Simulation summary

Q: What does r²SCAN give for tetragonal NiHfGe₂ (space group P4/nmm, #129)?
A: The density of states at the Fermi energy is 0.53 per eV per atom.

Q: What does HSE06 give for orthorhombic TaLi₄N₃ (space group Ibca, #73)?
A: The theoretical smallest valence-to-conduction band separation at the same k-point is 4.00 eV, the theoretical fundamental gap including spin–orbit effects is 3.82 eV and the theoretical smallest direct gap including spin–orbit coupling (SOC) is 3.98 eV.

Q: What does r²SCAN give for NiAs-type CuSn (space group P63/mmc)?
A: The Cu 3d projected DOS at the Fermi level (states/eV per Cu atom) is 0.091, the Sn 5s projected DOS at the Fermi level (states/eV per Sn atom) is 0.088 and the Sn 5p projected DOS at the Fermi level (states/eV per Sn atom) is 0.37.

Q: What does r²SCAN give for orthorhombic AlFeZr (space group Imma, #74)?
A: The E_form is -0.40 eV atom⁻¹.

In experiments on LaIrSi (P213), the band gap is 0 eV (a metal, no gap).
Task: estimate the r²SCAN with spin–orbit coupling result for LaIrSi (space group P4/nmm).
Answer: SOC-corrected r2SCAN band gap 0.22 eV

Q: What does r²SCAN give for the 193Ir Mössbauer effect in orthorhombic Ir₃Mn₂Ti (space group Cmmm, #65)?
A: The site-averaged isomer shift δIS (rel. to Ir metal) is 0.37 mm/s.

Q: What does r²SCAN shifted to the HSE06 gap give for triclinic Ti₇LiRb₃O₁₆ (space group P1, #1)?
A: The refractive index n for 589 nm light polarised normal to (001) is 1.96, the index of refraction at 57° to the a-axis for a wavelength of 589 nm is 2.04 and the principal refractive index at 589 nm (32° from b) is 2.16.

Q: What does r²SCAN give for hexagonal Sc₄GeC₂As (space group P6̄m2, #187)?
A: The unscreened free-electron (Drude) plasma energy is 4.99 eV, the unscreened plasma energy (minimum over polarisation directions) is 0.25 eV, the first (lowest) plasmon energy is 17.45 eV, the interband transition threshold is 0.35 eV, the solar absorptivity of the opaque material is 46 % and the T_vis of a 10 nm film is 30 %.

Q: What does r²SCAN give for orthorhombic Sc₄LaS₆ (space group Cmcm, #63)?
A: The intraband plasma frequency is 3.03 eV, the Fermi-surface rms average of vF is 4.40 ×10⁵ m/s, the ρ·λ is 24.8 ×10⁻¹⁶ Ω m², the min. plasma freq. is 0.98 eV, the ωp,max is 3.73 eV and the ρλ product along the best axis is 16.9 ×10⁻¹⁶ Ω m².

Q: What does r²SCAN give for Co2GaAl (space group P4/mmm)?
A: The Al 3p electron count per atom (filled states) is 2.3 and the occupied Al 3p band centre relative to EF is -4.69 eV.

Task: estimate the r²SCAN+rVV10 result for monoclinic Ta₂CoS₆ (space group C2/m, #12).
Answer: in-plane electron effective mass 1.1 m_e, electron DOS mass mde 2.6 m_e, effective DOS Nc (T = 300 K) 1e+20 cm^-3, CB1–CB2 separation within the CBM spin channel 0.25 eV, hole mass 0.57 m_e and effective mass of holes within the layers 0.38 m_e

Task: estimate the r²SCAN+U+rVV10 result for monoclinic VCeBr₆ (space group C2/m, #12).
Answer: shortest V–Br distance 2.61 Å and shortest Ce–Br distance 2.78 Å

Task: estimate the r²SCAN result for hexagonal Pd₅Ba (space group P6/mmm, #191).
Answer: elastic modulus c11 146 GPa, elastic modulus c12 81.3 GPa, elastic modulus c13 91.3 GPa, elastic modulus c33 202 GPa and elastic modulus c44 52.7 GPa

Task: estimate the r²SCAN+rVV10 result for tetragonal Bi₂ZnLa (space group P4/nmm, #129).
Answer: density of states at the Fermi energy 0.38 per eV per atom

Task: estimate the r²SCAN shifted to the HSE06 gap result for BaSe2O5 (space group P21/c).
Answer: index of refraction at 18° to the a-axis for a wavelength of 589 nm 1.88, refractive index n along [010] at λ = 589 nm 1.90 and n (λ = 589 nm, E at 21° to c) 1.94

Q: What does r²SCAN give for Nb4InB2P (space group P-6m2)?
A: The B 2p electron count per atom (filled states) is 2.4, the occupied B 2p band centre relative to EF is -2.87 eV, the P 3p electron count per atom (filled states) is 3.5 and the occupied P 3p band centre relative to EF is -3.82 eV.

Q: What does r²SCAN+rVV10 give for rhombohedral InScRb₂Br₆ (space group R3̄, #148)?
A: The electron DOS mass mde is 3.2 m_e, the effective DOS Nc (T = 300 K) is 1.4e+20 cm^-3, the spacing of the two lowest CBs is 0.09 eV, the hole mass is 1.1 m_e, the hole density-of-states effective mass is 2.3 m_e and the effective DOS Nv (T = 300 K) is 8.8e+19 cm^-3.

Task: estimate the r²SCAN result for orthorhombic Pd₅LaGe₂ (space group Immm, #71).
Answer: bulk elastic modulus 136 GPa

Q: What does r²SCAN give for rhombohedral HfMg (space group R3̄m, #166)?
A: The mean Bader atomic volume of magnesium is 16.7 Å³ and the mean Bader atomic volume of hafnium is 28.9 Å³.

Q: What does r²SCAN give for YbPtIn (space group P-62m)?
A: The bulk elastic modulus is 94 GPa.

Q: What does r²SCAN+rVV10 give for orthorhombic Ag₂GeTe₃ (space group Cmc2₁, #36)?
A: The B/G is 3.41, the P-wave velocity VP is 3.26 km s⁻¹, the shear wave velocity is 1.50 km s⁻¹, the average elastic wave velocity vm is 1.69 km s⁻¹, the Debye temperature (ΘD) is 160 K and the minimum lattice contribution to the thermal conductivity is 0.35 W/(m K).

Task: estimate the r²SCAN+U result for rhombohedral SnScNi₂O₆ (space group R3, #146).
Answer: average volume per atom 10.7 A^3/atom

Q: What does r²SCAN give for hexagonal Co₃LaGe₂ (space group P6₃/mmc, #194)?
A: The Re(ε) at 633 nm is -2.0 and the imaginary part of the dielectric constant at a wavelength of 633 nm is 16.

Task: estimate the r²SCAN result for monoclinic Ga₂Y₃Si₂ (space group C2/m, #12).
Answer: electric field gradient Vzz at Ga -3.31 ×10²¹ V/m², electric field gradient asymmetry η at the gallium nucleus 0.35, magnitude of the Ga quadrupole coupling constant 13.7 MHz, frequency of the uppermost Ga NQR line 6.98 MHz, electric field gradient Vzz at Si 3.38 ×10²¹ V/m² and electric field gradient asymmetry η at the silicon nucleus 0.69